Computed values

Q: What does r2SCAN give for PbSiC2 [P63mc, #186] (on the lattice of SnSiC2)?
A: The computed E_g is 1.24 eV.

Task: estimate the GLLB-SC result for InGaO3 [R3c] (+3% biaxial strain in the (0001) plane).
Answer: electron band mass 0.22 m_e

Q: What does PBE give for In8PAs7 [R3, #146] (-1.5% uniaxial strain along [1-100])?
A: The average transverse strain is 0.426 %.

Task: estimate the PBE result for Sn3CdO4 [C2/m, #12].
Answer: hole eff. mass (directional harmonic avg.) 1.300 m_e

Task: estimate the PBEsol result for L21 Cu2NiSn.
Answer: formation energy 0.00 eV atom⁻¹
As measured, Cu2NiSn (alloy, Fm-3m) has a formation enthalpy of -56.39 kJ/mol (298 K, tin solution drop calorimetry).

Task: estimate the PBE result for rocksalt vanadium(IV) carbide.
Answer: V/N 9.1 Å^3/atom
Experiment gives it a volume of 9.14 Å³/atom (diffraction).

Q: What does r2SCAN give for Mg2CuZnO4 [P4/mmm]?
A: The V/N is 9.4 Å^3/atom.

Q: What does PBE give for CoCuAl [P3m1]?
A: The DOS near E_F (about ±0.2 eV) is 0.835 states/eV per atom, the average v_F is 2.600 10⁵ m/s, the electron spin polarization in an energy window around E_F is -47.51 % and the maximum local spin moment is 1.029 μ_B.

Q: What does r2SCAN give for Ni6GeSi [P4/mmm, #123] (+1% uniaxial strain along [001]) (remark: doubtful)?
A: The DOS near E_F (about ±0.2 eV) is 0.497 states/eV per atom.

Task: estimate the LDA result for Ag2LiScF6 [Fm-3m] (at 6 GPa).
Answer: electron band mass 0.43 m_e

Task: estimate the PBE result for scheelite-type potassium tetraoxoruthenate(VII).
Answer: maximum local spin moment 0.466 μ_B
As measured, it has an ordered moment of 0.57 μB (for Ru, 3.5 K, neutron powder diffraction).

Q: What does PBE+D3(BJ) give for 2H-tungsten(IV) selenide [P63/mmc, #194] (+1.6% uniaxial strain along [1-100], other dimensions held)?
A: The average nearest-neighbor distance ⟨d_NN⟩ is 2.536 angstrom, the min. W–1NN distance is 2.536 angstrom and the distance from tungsten to the furthest atom in its first coordination sphere is 2.546 angstrom.

Q: What does optB88-vdW give for SnGeSSe [Pmc21, #26] (+1% biaxial strain in the (001) plane)?
A: The hole eff. mass (directional harmonic avg.) is 0.429 m_e, the strain energy is 1.164 meV per atom and the average in-plane normal stress (+ tensile, − compressive) is 0.693 GPa.

Task: estimate the PBE result for ZnO (zinc monoxide) (-0.5% uniaxial strain along [0001]).
Answer: strain energy 0.151 meV per atom and uniaxial stress (tension positive) -0.673 GPa

Q: What does PBEsol give for double perovskite Cs2AgAsCl6 (-1.2% uniaxial strain along [001])?
A: The V/N is 27.5 Å^3/atom.

Q: What does PBE give for NaMn2InSe4 [I-42m, #121]?
A: The total magnetic moment per atom is 0.00 μB per atom.

Task: estimate the WC result for L12-ordered Fe3Au.
Answer: total magnetic moment per atom 1.96 μB per atom

Task: estimate the HSE06@PBE result for SiGe [Imm2, #44] (-1.5% biaxial strain in the (100) plane).
Answer: computed lowest direct band-gap energy E_dir 1.549 eV

Q: What does PBE+D3(BJ) give for AlCl3 [C2/m] (at 2 GPa)?
A: The electron band mass is 0.88 m_e.

Task: estimate the LDA (VWN) result for IrCuNiAl3 [P4mm].
Answer: DOS near E_F (about ±0.2 eV) 0.241 states/eV per atom

Task: estimate the HSE06 result for TiSi2O6 [C2, #5] (-3% biaxial strain in the (001) plane, other dimensions held).
Answer: computed lowest direct band-gap energy E_dir 6.161 eV

Task: estimate the rSCAN result for rock-salt ScN [Fm-3m] (at 5 GPa).
Answer: V/N 11.2 Å^3/atom
In experiments on ScN (Fm-3m) at ambient pressure, the volume is 10.94 Å³/atom (diffraction).

Task: estimate the MACE-MPA-0+D3(BJ) (machine-learned potential) result for LiInBr2I2 [P2/m].
Answer: formation energy -1.22 eV atom⁻¹

Task: estimate the LDA result for K2PtBr6 (dipotassium hexabromoplatinate) [Fm-3m, #225] (at 2 GPa).
Answer: wavenumber of the lowest-lying optical phonon at the Brillouin zone centre (negative if imaginary) -41.85 cm⁻¹